{"formula": "Pb7Bi4Se13", "sg": "C2/m", "case": "+0.5% uniaxial strain along [100]", "xc": "GFN1-xTB (tight binding)", "average volume per atom [Å³ per atom]": 26.1, "expt.": "unstrained Pb7Bi4Se13 (C2/m): volume = 28.80 Å³/atom (300 K, diffraction)"}